- Na (Im-3m): r2SCAN average volume per atom 37.7 A^3/atom; vs experiment: volume 39.49 Å³/atom (293 K, diffraction)
- Y2Ir3Ga (R-3m), neutral Y vacancy, 24-atom cell, from the pure elements: HSE06 (remark: doubtful: it includes the strain energy of another functional's geometry) formation energy E_f 3.17 eV
- Hf3Fe2Si4 (C2/m): HSE06 (remark: doubtful: it includes the strain energy of another functional's geometry) formation energy from the elements -0.48 eV atom⁻¹
- gamma-Ta2Ba4O9 (P63/m), Ru_Ta, 1 of 4 replaced: r2SCAN+D3(BJ) theoretical maximum bandgap in the neighbourhood of the Fermi energy 1.585 eV, theoretical gap between the highest occupied and lowest unoccupied levels 1.559 eV